Computed values

HSE06@PBE gives wurtzite CdS (P63mc) (-2.4% biaxial strain in the (11-20) plane) a computed minimum direct band gap of 2.121 eV. In the lab, unstrained CdS (P63mc) shows a band gap of 2.42 eV.
GGA-PBEsol predicts that BaPbSi2O6 (Amm2) has an effective mass of electrons of 0.49 mₑ.
PET-MAD-S 1.6 (machine-learned potential) gives In6AlP7 (R3m, rhombohedral) a single-crystal elastic constant C44 of 27.73 GPa, a νH of 0.294, a calculated Vickers hardness (empirical relation) of 4.806 GPa, an isotropic aggregate VP of 4.962 km s⁻¹, a transverse acoustic velocity vT in polycrystalline form of 2.678 km s⁻¹ and a Debye temperature from elastic constants of 304.7 K.
GGA-PBE predicts that WZr2SnS8 (C2/m, monoclinic) has a mean Zr-site bond distance (CN = 6) of 2.572 angstrom.
EAM (force field) gives TiCo2Ta (P4/mmm) (+3.6% shear strain between [001] and [110]) an energy relative to the unstrained structure of 4.688 meV per atom and a shear stress component of 2.966 GPa.
HSE06@PBE gives Rb2Mg2SbBi (P4mm, tetragonal) (uniaxial [001] strain of +2%) a computed minimum direct band gap of 1.167 eV.
PET-MAD-S 1.6 (machine-learned potential) gives Hf2AuCuSi4 (P-4m2, tetragonal) a lowest optical-branch frequency at the BZ center (negative for an imaginary mode) of 86.60 cm⁻¹.
GGA-PBE predicts that NiAs-type scandium monotelluride (+3% (0001) biaxial strain) (remark: without LO-TO splitting) has an ω_max(Γ) of 208 cm⁻¹.